Computed values

## HfPbO4 (P-4m2), at 5 GPa
DFT (PBEsol) results
theoretical bandgap energy: 0.54 eV

## ScCu2InO4 (C2/m), +0.75% uniaxial strain along [001]
GLLB-SC results
theoretical minimum direct energy gap: 2.857 eV

## ilmenite-type MgTiO3
HSEsol results
theoretical minimum direct energy gap: 5.296 eV
experiment: band gap 3.7 eV (geikielite)

## HfTiO4 (Pc)
DFT (r2SCAN) results
remark: doubtful
hole eff. mass (directional harmonic avg.): 2.866 mₑ

## SnGeSeTe, sheet, +1% uniaxial strain along a shortest lattice vector
HSE06@PBE results
remark: doubtful
electron affinity χ: 3.93 eV

## trigonal GeSb4Te7
DFT (PBEsol) results
remark: doubtful: the gap is so narrow that the bands may be crossed or inverted
theoretical minimum direct energy gap: 0.085 eV

## Mg2ZnO3 (P-6m2), -1% biaxial strain in the (0001) plane
rigid-ion Morse (force field) results
elastic strain energy: 1.988 meV per atom
mean in-plane normal stress in the tension-positive convention: -2.941 GPa

## CuMnNiF6 (P4_2nm)
PBE+U results
lattice constant a: 4.768 Å
c: 9.689 Å

## zinc-blende InP
DFT (LDA) results
V/N: 24.7 Å3/atom
experiment: volume 25.03 Å³/atom (diffraction)

## Zr3N4 (I-43d)
HSE06@PBE results
theoretical bandgap energy: 2.73 eV
experiment: Zr3N4 (cubic Th3P4 type, I-43d): band gap 1.6 eV (direct; spectroscopy combined with theory, soft X-ray spectroscopy)

## WRe3S4Te4 (R3m)
r2SCAN+SOC results
theoretical bandgap energy: 0.00 eV

## ZrGeO4 (Pmma)
SevenNet-0 (machine-learned potential) results
lowest zone-centre optic mode frequency (negative when imaginary): -36.72 cm^-1

## Zr6AlSiC4 (P-6m2)
PET-OMat-S (machine-learned potential) results
formation energy from the elements: -0.83 eV per atom

## Li6SnWS8 (P-42m)
DFT (PBE) results
V/N: 28.1 Å3/atom

## LiAu2As2 (I4/mmm)
DFT (r2SCAN) results
V/N: 20.7 Å3/atom

## WMo3Se2Te6 (P-6m2)
rev-vdW-DF2 results
theoretical minimum direct energy gap: 0.594 eV